compound & space group & case & functional & remark & result & experiment \\
\hline
hexagonal CrSi$_{2}$ & - & gold substitutional on chromium (Au$_{Cr}$), 1/9 substitution & DFT-PBEsol & - & total magnetic moment per cell 1 μ_B; highest spin moment of any atom 0.337 μ_B & - \\
Ag & - & indium substitutional (In$_{Ag}$), 1/27 substitution & DFT-r2SCAN & doubtful & near-Fermi-level density of states (DOS, window half-width ≈ 0.4 eV) 0.307 states/eV per atom & - \\
CaZn$_{2}$GaAl & Imm2, #44 & - & DFT-PBEsol & - & bulk modulus 66 GPa & - \\
GaSF & R3m, #160 & freestanding sheet, thickness of 2 layers & HSE06+D3(BJ) & - & computed lowest direct band-gap energy E$_{dir}$ 1.228 eV & - \\
ordered Si$_{0.5}$Sn$_{0.5}$(0 0 1) slab & P4$_{3}$22, #95 & slab thickness 4.5 Å, H-passivated & vdW-DF-cx & - & electron affinity χ 3.06 eV & - \\
ordered Mg$_{0.75}$Hg$_{0.25}$Te & P$\bar{4}$3m, #215 & antimony substitutional on tellurium (Sb$_{Te}$), 1/16 substitution & DFT-r2SCAN & - & computed maximum gap around the Fermi energy 1.361 eV; computed HOMO-LUMO gap 0.000 eV & - \\
MgLaCu & P$\bar{6}$2m, #189 & - & DFT-HSE06 & - & computed band gap 0.00 eV & - \\
ordered AlP$_{0.6}$As$_{0.4}$(0 1 0) slab & Cm, #8 & 3.9 Å thin film & mBEEF & - & ionisation energy 6.35 eV & - \\
tau-MnAl & P4/mmm, #123 & germanium substitutional on aluminum (Ge$_{Al}$), 1/16 substitution & DFT-HSE06 & doubtful & total magnetic moment per cell 58.75 μ_B & - \\
Sc$_{3}$RuAl$_{2}$ & P4/mmm, #123 & nickel substitutional on ruthenium (Ni$_{Ru}$), 1/4 substitution & PET-OMat-S (machine-learned potential) & - & energy of substitution 0.44 eV & - \\
Co$_{2}$PdAu$_{5}$Ni$_{6}$ & C2, #5 & - & DFT-HSE06 & - & magnetization M 0.71 Bohr magnetons per atom & - \\
LaCoGa$_{6}$ & P4/mmm, #123 & neutral gallium antisite on the lanthanum site (Ga$_{La}$), periodic cell with 32 atoms & r2SCAN+rVV10 & - & near-Fermi-level density of states (DOS, window half-width ≈ 0.4 eV) 0.450 states/eV per atom & - \\
OsAl$_{2}$(0 0 1) slab & I4/mmm, #139 & 8.3 Å thin film & DFT-r2SCAN & - & computed band gap 0.00 eV & - \\
Mg$_{2}$SiSe$_{4}$ & Fd$\bar{3}$m, #227 & - & DFT-HSE06 & - & formation energy from the elements -0.90 eV/atom & - \\
LiScPdSn(1 1 0) slab & F$\bar{4}$3m, #216 & 11.4 Å thin film & r2SCAN+D3(BJ) & - & WF 2.88 eV & - \\
TaMn$_{2}$Ga & P4/mmm, #123 & vanadium substitutional on tantalum, 1/8 substitution & DFT-PBEsol & doubtful & energy of substitution 0.02 eV & - \\
InAl$_{3}$P$_{3}$As & P1, #1 & tin substitutional on aluminum (Sn$_{Al}$) (site 2 of 3), 1/12 substitution & r2SCAN+D3(BJ)-ATM & doubtful: it includes the strain energy of another functional's geometry & energy of substitution 2.28 eV & - \\
Ni5Ga2Si & I4/mmm & (100) surface, 7.3 Å film & DFT-HSE06 & - & computed band gap 0.00 eV & - \\
La2O3-type U$_{2}$N$_{3}$(0001) slab & - & 5.7 Å thin film & rVV10 & - & WF 4.19 eV & - \\
Cd$_{3}$Se$_{2}$Te(0 1 0) slab & Fdd2, #43 & 13.2 Å thin film & r2SCAN+D3(BJ)-ATM+SOC & doubtful: it includes the strain energy of another functional's geometry & surface energy γ 0.39 J/m² & - \\
ordered Sc$_{0.2}$Al$_{0.8}$N & Cm, #8 & neutral scandium antisite on the aluminum site (Sc$_{Al}$) (site 3 of 4), periodic cell with 50 atoms & DFT-HSE06 & - & computed maximum gap around the Fermi energy 4.127 eV; computed HOMO-LUMO gap 4.127 eV & Sc0.2Al0.8N (wurtzite, P63mc): band gap = 5.4 eV (film, optical absorption) \\
MgCd2SSe2 & P3m1 & (11-20) surface, 9.7 Å film & DFT-r2SCAN & - & computed band gap 0.35 eV & - \\
In3SnBi & C2/m & (001) surface, 10.6 Å film & DFT-HSE06 & doubtful: it includes the strain energy of another functional's geometry & surface energy γ 0.31 J/m² & - \\
Ni2AuGa & Pmma & - & TM & doubtful: it includes the strain energy of another functional's geometry & formation energy from the elements -0.25 eV/atom & - \\
CoPdNi$_{3}$(11$\bar{2}$0) slab & R3m, #160 & 5.1 Å thin film & MACE-MPA-0 (machine-learned potential) & - & surface energy γ 2.03 J/m² & - \\
NiCo$_{2}$Ge$_{2}$ & Pmma, #51 & gold substitutional on cobalt (Au$_{Co}$) (10-fold site), 1/12 substitution & DFT-r2SCAN & doubtful: it includes the strain energy of another functional's geometry & energy of substitution 1.21 eV & - \\
Fe5WSi4 & - & (110) film, about 8 Å thick (on the ordered crystal's own axes), with Os for the outermost Fe & DFT-PBEsol & - & near-Fermi-level density of states (DOS, window half-width ≈ 0.2 eV) 0.636 states/eV per atom & - \\
HfTa$_{5}$W$_{6}$(0 0 1) slab & Immm, #71 & 6.8 Å thin film & DFT-HSE06 & doubtful: it includes the strain energy of another functional's geometry & surface energy γ 3.25 J/m² & - \\
NaLi$_{3}$Ti$_{4}$Ir$_{4}$Sn$_{4}$ & P$\bar{4}$3m, #215 & - & DFT-r2SCAN & - & formation energy from the elements -0.69 eV/atom & - \\
Hf7TaC6N2 & Cm & neutral Ta-on-Hf antisite (site 6 of 7), 48-atom cell, from the pure elements & DFT-r2SCAN & - & formation energy 0.80 eV & - \\
RbGdO$_{2}$(11$\bar{2}$0) slab & R$\bar{3}$m, #166 & 5.3 Å thin film & DFT-HSE06 & - & electron affinity χ 1.21 eV & - \\
Sn$_{3}$GeCSi$_{7}$ & Cm, #8 & - & DFT-r2SCAN & - & near-Fermi-level density of states (DOS, window half-width ≈ 0.4 eV) 0.102 states/eV per atom & - \\